PET-OMAD-S+D3(BJ) (machine-learned potential) gives an ultrathin sheet of ordered Mg$_{0.5}$Cd$_{0.5}$Cl$_2$ (space group C2/m) (1 layer) a ΔH$_f$ of -1.52 eV/atom.
r²SCAN predicts that ordered MgAl$_{0.5}$In$_{0.5}$ (space group P2/m) has an atomic volume of 21.3 Å3/atom.
optB88-vdW predicts that Ge4SnSiN8 (space group Pm) has an average electron effective mass of 0.26 mₑ.
r²SCAN gives a (010)-oriented surface of tantala (Ta$_2$O$_5$) (space group Cmmm) (13.1 Å film) an electron affinity χ of 4.49 eV. When Ta2O5 (phase not stated) is measured, the electron affinity is 3.3 eV.
PET-OMAD-S (machine-learned potential) gives a (11$\bar{2}$0)-oriented surface of Au$_3$AgIn (space group P3m1) (9.2 Å film) a surface energy per unit area of 0.83 J/m^2.
vdW-DF2 gives a (100)-oriented surface of SrAg$_2$Sn$_2$ (space group I4/mmm) (9.2 Å film) a work function Φ of 3.74 eV.
GGA-PBEsol predicts that Cd substituting for Sb (site 2 of 2) in β-Sb2Te3 (space group C2/m) (1 in 12) has a mean dopant-site bond length (CN = 6) of 3.076 angstrom and a relative change in mean atomic volume of -0.491 %.
GGA-PBEsol predicts that the (11-20) surface of Sc2Y (space group R-3m) (6.7 Å film) has a mean nearest-neighbour distance of 3.129 angstrom, a z$_{max}$ − z$_{min}$ of the slab's atomic positions of 5.233 angstrom and a shortest interatomic contact of 3.038 angstrom.
DFT-LDA predicts that an ultrathin sheet of ordered InSe$_{0.5}$S$_{0.5}$ (space group Pm) (2 layers) has a VBM depth below vacuum of 6.03 eV.
GGA-PBE gives a (001)-oriented surface of ullmannite (nickel antimony sulfide) (6.0 Å film) a calculated E$_g$ of 0.00 eV. As measured, bulk NiSbS (P213) has a band gap of 0 eV (metallic, no gap).
GGA-PBEsol predicts that BeTa$_2$ (space group I4/mcm) has an atomic volume of 14.5 Å3/atom.
RPBE predicts that ordered Ge$_{0.75}$Si$_{0.25}$ (space group Pmn2$_1$) has an atomic volume of 24.1 Å3/atom.
PET-OMat-S (machine-learned potential) predicts that Mo substituting for Hf in HfTiN2 (space group P4/mmm) (1 in 8) has a substitution energy E$_{sub}$ of 2.83 eV.
SevenNet-l3i5 (machine-learned potential) gives Zn$_4$SeO$_3$ (space group Amm2) a ZnO–ZnSe mixing energy (P42/mnm endmembers as reference) of 143.5 meV per atom.
r²SCAN predicts that a (311)-oriented surface of copper (Cu) (space group Fm$\bar{3}$m) (10.7 Å film) has a surface energy per unit area of 1.83 J/m^2. Measurements on Cu (Fm-3m) find a mean surface energy of 1.65 J/m².
GGA-PBEsol predicts that a neutral Ir vacancy in FeIr$_3$ (space group Pm$\bar{3}$m) (32-atom cell, Fe-rich) (remark: doubtful) has a defect formation energy of 1.47 eV.
GGA-PBE gives B2 W$_{0.5}$Mo$_{0.5}$ (space group Pm$\bar{3}$m) a mean density of states in a window of roughly ±0.2 eV centred on E$_F$ of 0.514 states/eV per atom and an average Fermi velocity of 6.408 10⁵ m/s.
DFT-LDA gives As replacing Si (site 9 of 9) in ordered Ge$_{0.1}$Si$_{0.9}$ (space group R3m) (1 in 36) an a-axis length of 3.846 angstrom, a mean dopant-site bond length (CN = 4) of 2.419 angstrom and a relative change in mean atomic volume of 0.028 %.
HSE predicts that a (100) film of Ga2O3 (about 12 Å thick, with In for the outermost Ga) has a calculated E$_g$^dir of 3.558 eV.
PBE+D3(BJ) predicts that an ultrathin sheet of orthorhombic tungsten ditelluride (2 layers) has a work function Φ of 4.35 eV. Experiment gives WTe2 (Pmn21) a work function of 4.9 eV ((001) face, laser ARPES).
BLYP predicts that the neutral point defect Vac_C (3-fold site) in VTlC2 (space group R3m) (28-atom host supercell) (remark: doubtful: the moment doesn't fit the electron count, so bands are partly filled on this k-mesh) has a calculated energy of the lowest unoccupied state relative to the highest occupied state of 0.000 eV.
GGA-PBEsol predicts that a neutral Al-on-Ga antisite (site 3 of 4) in Ga$_2$AlN$_3$ (space group Cm) (24-atom cell) has an average outward displacement of the defect's nearest neighbors of -0.042 angstrom and a maximum host-atom displacement Δr$_{max}$ of 0.047 angstrom.
GGA-PBE gives the (100) surface of YNbO4 (space group P21) (5.1 Å film) a VBM depth below vacuum of 6.84 eV.
DFT-LDA predicts that a neutral O vacancy (next to 2 Si and 1 Ti) in titanium orthosilicate (TiSiO$_4$) (space group Cmmm) (24-atom cell) has an average outward displacement of the defect's nearest neighbors of 0.270 angstrom and a maximum host-atom displacement Δr$_{max}$ of 0.319 angstrom.
DFT-LDA gives InGaNSb (space group R3m) a mean density of states in a window of roughly ±0.2 eV centred on E$_F$ of 0.217 states/eV per atom.
GGA-PBE gives a (001)-oriented surface of strontium disilicide (SrSi$_2$) (space group P4$_3$32) (4.9 Å film) (remark: doubtful: it includes the strain energy of another functional's geometry) a surface energy per unit area of 0.80 J/m^2.
GGA-PBEsol predicts that a (11$\bar{2}$0)-oriented surface of ordered NiP$_{0.5}$As$_{0.5}$ (space group P$\bar{6}$m2) (5.2 Å film) has a work function Φ of 4.98 eV.
GGA-PBE gives the (0001) surface of corundum-type Ti2O3 (space group R-3c) (4.6 Å film) a work function Φ of 3.30 eV. In experiments on Ti2O3 (R-3c), the work function is 3.9 eV (single crystal, (10-12) face, UHV cleaved).
revPBE gives a (110)-oriented surface of α-cesium chloride (8.6 Å film) a VBM depth below vacuum of 5.28 eV. Experiment gives CsCl (Pm-3m) an ionisation energy of 7.71 eV (photoelectric threshold).
GGA-PBEsol predicts that Y$_3$GaAlN$_5$ (space group Cm) has a ΔH$_f$ of -1.28 eV/atom.
MACE-MPA-0 (machine-learned potential) predicts that a (11$\bar{2}$0)-oriented surface of MgPtO$_2$ (space group R$\bar{3}$m) (8.9 Å film) has a surface energy per unit area of 0.84 J/m^2.
rSCAN predicts that a neutral native As interstitial in InAlPAs (space group R3m) (28-atom cell) has a total spin magnetic moment of the cell of 1 μB and a largest local spin magnetic moment μ$_{spin}$ of 0.172 μB.